When iron monosilicide (FeSi) (#166) is calculated with r2SCAN, the elastic tensor component C33 is 416.8 GPa, the elastic tensor component C44 is 156.3 GPa, the ν_VRH is 0.291, the longitudinal acoustic velocity (polycrystalline average) is 8.069 km s⁻¹, the S-wave velocity of the polycrystalline material is 4.383 km s⁻¹ and the Debye temperature derived from elastic moduli is 672.3 K. As measured, FeSi (phase not stated) has a Debye temperature of 680 K (from elastic constants, calculated from measured elastic constants). We ran SevenNet-0 (machine-learned potential) on BaCuAuF6 (#5) and found that its bulk modulus K is 34 GPa. When fcc metallic silver is calculated with CHGNet 0.3.0 (machine-learned potential), the cell volume per atom is 18 Å³ per atom. Experimentally, Ag (Fm-3m) has a volume of 17.06 Å³/atom (diffraction). When In2Te (#166) is calculated with MACE-MPA-0 (machine-learned potential) (remark: without LO-TO splitting), the ω_max(Γ) is 110 cm^-1. We ran rev-vdW-DF2 on Ti3MoSi2 (P-3m1) and found that its average DOS within approximately ±0.2 eV of the Fermi level is 0.731 states/eV per atom. When KSnH (#40) (-3% biaxial strain parallel to (001)) is calculated with HSE06 (remark: doubtful: the cells may differ in a second way, such as a distortion that only some of them made, so their differences needn't come from the stated change), the cell volume per atom is 28 Å³ per atom. We ran r2SCAN on Sc2Ru3Ni (#166) and found that its lattice parameter a is 5.084 angstrom, its lattice parameter c is 12.43 angstrom, its D_calc is 8.087 g/cm3 and its avg. NN distance r_NN is 2.682 angstrom. When MgSnSe2 (#164) is calculated with vdW-DF-cx, the formation enthalpy is -0.9 eV per atom. We ran r2SCAN on ordered Mg0.25Zn0.75O (#65) (-0.8% [100] uniaxial strain) and found that its lattice thermal conductivity (κ_xx + κ_yy + κ_zz)/3 at room temperature is 10.26 W m⁻¹ K⁻¹ and its Tr(κ_L)/3 at room temperature with zero isotopic mass variance is 10.39 W m⁻¹ K⁻¹. When MgBaSi (#129) is calculated with LDA, the cell volume per atom is 27 Å³ per atom. Measurements on it find a volume of 27.88 Å³/atom (diffraction). We ran BLYP on SrSb (#194) (lattice parameters set to CaSb values) (remark: doubtful) and found that its average DOS within approximately ±0.2 eV of the Fermi level is 0.412 states/eV per atom and its average Fermi velocity is 5.683 10⁵ m/s. When ScCd3AlO6 (R3m) (at 16 GPa) is calculated with GW (G0W0@PBEsol), the theoretical bandgap energy is 1.9 eV.